{"formula": "rosiaite (PbSb₂O₆)", "case": "under biaxial strain of -4.5% in the (0001) plane, other dimensions fixed", "xc": "r2SCAN", "calculated minimum direct band gap [eV]": 3.269}
{"formula": "Ga3PAs2", "sg": "I-4m2", "xc": "PBE0", "calculated minimum direct band gap [eV]": 2.217}
{"formula": "27H-SiC", "case": "uniaxial strain ε = -0.5% along [112̄0]", "xc": "HSE06", "calculated minimum direct band gap [eV]": 4.057, "strain energy E_s [meV atom⁻¹]": 0.402, "applied uniaxial stress (σ > 0 for tension) [GPa]": -2.518, "measured": "unstrained SiC (cubic, F-43m): smallest direct gap 6.0 eV (300 K)"}
{"formula": "BiInO₃", "sg": "No. 62", "xc": "GAM", "calculated minimum direct band gap [eV]": 2.540}
{"formula": "anatase (TiO₂)", "case": "ε = -1.5% along [100], all other strain components zero", "xc": "revM06", "calculated minimum direct band gap [eV]": 6.198, "median optical excitation energy [eV]": 10.08, "measured": "unstrained TiO2 (anatase, I41/amd): smallest direct gap 3.5 eV"}
{"formula": "CO2", "sg": "P42/mnm", "case": "at 4 GPa", "xc": "DSH", "calculated minimum direct band gap [eV]": 12.26}
{"formula": "CdSnO3", "sg": "R-3c", "case": "-2% biaxial strain in the (0001) plane", "xc": "DD-r²SCANH", "calculated minimum direct band gap [eV]": 3.362, "median optical excitation energy [eV]": 11.19, "measured": "unstrained CdSnO3 (Pnma): band gap 3.0 eV (powder)"}
{"formula": "BaCaMg4As4", "sg": "Cmme", "xc": "HSEsol", "calculated minimum direct band gap [eV]": 1.225}
{"formula": "PbGeSi₄N₈", "sg": "No. 82", "xc": "v2-sregTM", "calculated minimum direct band gap [eV]": 2.426}
{"formula": "C4H6I2N2Zn", "sg": "Cmcm", "case": "at 4 GPa", "xc": "RS-DDH", "calculated minimum direct band gap [eV]": 5.766}
{"formula": "C₄H₁₀N₂O₄", "sg": "No. 56", "xc": "HISS", "calculated minimum direct band gap [eV]": 7.944}
{"formula": "PNO₂F₆", "sg": "No. 12", "case": "+1% biaxial strain parallel to (001)", "xc": "HSE06+D3", "calculated minimum direct band gap [eV]": 5.719, "strain energy E_s [meV atom⁻¹]": -0.309, "mean biaxial stress (tension positive) [GPa]": 0.306}
{"formula": "CaAs", "sg": "No. 189", "case": "uniaxial strain ε = +1% along [0001]", "xc": "HSE03", "calculated minimum direct band gap [eV]": 1.321}
{"formula": "CsScH₂P₂O₈", "sg": "No. 14", "case": "ε = +4.5% along [100], all other strain components zero", "xc": "r²SCAN+D3(BJ)", "calculated minimum direct band gap [eV]": 5.415}
{"formula": "MgAsP", "sg": "No. 21", "case": "+0.75% [001]/[010] shear strain", "xc": "HSE06", "calculated minimum direct band gap [eV]": 1.758, "median optical excitation energy [eV]": 4.961, "strain energy E_s [meV atom⁻¹]": 0.122, "τ [GPa]": 0.228}
{"formula": "CsTaBr₆", "sg": "No. 12", "xc": "LDA", "calculated minimum direct band gap [eV]": 1.945}
{"formula": "Sr₄Bi₃SbO₁₄", "sg": "No. 12", "xc": "HSE06", "calculated minimum direct band gap [eV]": 1.955}
{"formula": "Sr₃PbHf₂O₉", "sg": "No. 164", "xc": "HSEsol", "calculated minimum direct band gap [eV]": 4.897, "median optical excitation energy [eV]": 9.568}
{"formula": "CsMg₂Cd₂As₃", "sg": "No. 47", "xc": "HSE06", "calculated minimum direct band gap [eV]": 1.334}
{"formula": "K₂CaBr₄", "sg": "No. 139", "case": "at the lattice parameters of Rb₂CaBr₄", "xc": "HSE06", "calculated minimum direct band gap [eV]": 5.186, "directionally averaged hole effective mass (harmonic mean) [m₀]": 2.038}
{"formula": "C₃HClS₃", "sg": "No. 14", "xc": "optB88-vdW", "calculated minimum direct band gap [eV]": 2.204}
{"formula": "Ca3Ga2O6", "sg": "I4/mmm", "case": "+2% uniaxial strain along [100]", "xc": "PBEsol", "calculated minimum direct band gap [eV]": 2.429}
{"formula": "Na2TiF6", "sg": "P-31m", "case": "on the lattice of Ag2TiF6", "xc": "HSE06", "calculated minimum direct band gap [eV]": 7.008}
{"formula": "CrO₂Cl₂", "sg": "No. 4", "case": "at 1.5 GPa", "xc": "LC-ωPBE", "calculated minimum direct band gap [eV]": 8.851}